DFT results

## hcp copper (space group #194), +3% (11-20) biaxial strain
MACE-MPA-0 (machine-learned potential) results
remark: without LO-TO splitting
top optical phonon: 205 cm-1

## K4ZnP2 (space group #166), +1% (0001) biaxial strain
GGA-PBEsol results
remark: without LO-TO splitting
top optical phonon: 413 cm-1
experimental value: unstrained K4ZnP2 (R-3m): highest zone-centre phonon 415 cm⁻¹ (powder, far-infrared absorption)

## RbKHgO2 (space group #107), under uniaxial strain of +2.4% in the [001] direction, other dimensions fixed
GGA-PBE results
remark: without LO-TO splitting
top optical phonon: 571 cm-1

## half-Heusler yttrium platinum bismuth
r²SCAN results
remark: without LO-TO splitting
top optical phonon: 162 cm-1